According to GGA-PBE, orthorhombic Sc2Os3Co2B4 (space group Pbam) has a formation energy of -0.51 eV/atom.

At the GGA-PBEsol level, ZrHfSi2 (space group P21/m) shows a mean distance from the Hf site to its 7 nearest neighbours of 2.748 Å.

At the GGA-PBE level, trigonal In2GaN2As (space group P3m1) (under uniaxial strain of +2% in the [0001] direction, other dimensions fixed) shows an energy relative to the unstrained cell of 3.665 meV/atom and a uniaxial stress, positive in tension of 3.277 GPa.

At the GGA-PBE level, wurtzite MgTe (space group P63mc) (at 6 GPa) shows a change in volume of -12.55 %.

According to GGA-PBEsol, cubic Yb (space group Fm-3m) (remark: doubtful) has a volume of 36.9 Å³/atom. In experiments on it, the volume is 41.28 Å³/atom (diffraction).

According to r²SCAN, TiO2(B) (remark: doubtful: it includes the strain energy of another functional's geometry) has an energy relative to the Pnma structure of -69.54 meV/atom.

At the GGA-PBE level, tetragonal PtFeCo3Ni3 (space group P4mm) ((001) in-plane biaxial strain of -1%) shows a density of states within about 0.2 eV of the Fermi level of 1.149 states/eV per atom, a spin polarisation near the Fermi level of -65.83 %, a largest spin moment on one atom of 2.726 μB, an energy relative to the unstrained cell of 2.199 meV/atom and a mean in-plane stress, positive in tension of -2.599 GPa.

At the MACE-MPA-0 (machine-learned potential) level, Au3In5Sn3Sb (space group Amm2) shows a volume of 27.1 Å³/atom.

According to LAK, cubic CoPt (space group Pm-3m) has a density of states within about 0.2 eV of the Fermi level of 0.729 states/eV per atom, a mean Fermi velocity of 4.664 10⁵ m/s, a spin polarisation near the Fermi level of -72.80 % and a largest spin moment on one atom of 2.286 μB. In the lab, CoPt (CuAuI type, P4/mmm) shows an ordered moment of 1.6 μB (for Co, atomically ordered).

At the r²SCAN level, rhombohedral ordered LiTa0.5Nb0.5O3 (space group R3) (+2.4% (0001) biaxial strain, out-of-plane dimension fixed) shows a computed smallest direct gap of 3.985 eV.

According to r²SCAN, cubic Fe3Bi4O6F6 (space group I-43m) has a magnetic moment of 0.21 μB/atom.

According to HSE06@PBE, a 2D slab of Tl2O has a computed smallest direct gap of 1.476 eV.

According to PET-MAD-S 1.6 (machine-learned potential), tetragonal CaPb2Zr3O9 (space group P4mm) ((001) in-plane biaxial strain of -1%) has an energy relative to the unstrained cell of 1.983 meV/atom and a mean in-plane stress, positive in tension of -2.153 GPa.

According to LDA, cubic Ta2MoHg (space group Fm-3m) (pressurized to 8 GPa) (remark: doubtful) has a density of states at the Fermi level of 0.295 states/eV per atom and a mean Fermi velocity of 2.524 10⁵ m/s.

According to MACE-MPA-0+D3(BJ) (machine-learned potential), trigonal ordered Cd0.5Mg0.5O (space group P3m1) has a volume of 14.1 Å³/atom.

According to GGA-PBEsol, a 2D slab of ordered InSe0.5S0.5 (remark: doubtful) has an ionization potential of 6.21 eV.

According to PET-OMat-S (machine-learned potential), FeCoNi2 (space group F-43m) has a lowest optical phonon at the zone centre (negative if imaginary) of 184.8 cm⁻¹.

According to GGA-PBE, hexagonal ordered Ru2Ge0.5Si0.5 (space group P-6m2) (remark: doubtful) has a volume of 13.8 Å³/atom.

According to GGA-PBEsol, zinc-blende ZnS (space group F-43m) has a density of 4.226 g/cm³, a mean distance to the nearest neighbour of 2.317 Å, a lattice constant a of 5.350 Å and a shortest distance from Zn to another atom of 2.317 Å. As measured, it has a density of 4.079 g/cm³ (sphalerite) and a = 5.409 Å (sphalerite, 298 K).

According to WC, SnSi3 (space group P3m1) (at 1 GPa) has a computed band gap of 0.00 eV.

According to r2SCAN+D4, monoclinic ordered GaAs0.75Sb0.25 (space group Cm) (at the lattice parameters of Al4As3Sb) has a computed smallest direct gap of 0.465 eV. In the lab, GaAs0.75Sb0.25 (alloy, F-43m) shows a band gap of 1.08 eV (film, 300 K, photoemission).

At the GGA-PBE level, tetragonal ordered Sn0.25Si0.25Ge0.5 (space group P-4m2) (under uniaxial strain of +1.2% in the [001] direction) shows a lowest optical phonon at the zone centre (negative if imaginary) of 48.96 cm⁻¹.

According to rev-vdW-DF2, TaMoS3Se (space group P3m1) (+2% uniaxial strain along [1-100], other dimensions held) has a computed band gap of 0.00 eV.

According to r²SCAN, trigonal Bi2SbTe2S (space group P-3m1) has a computed band gap of 0.00 eV.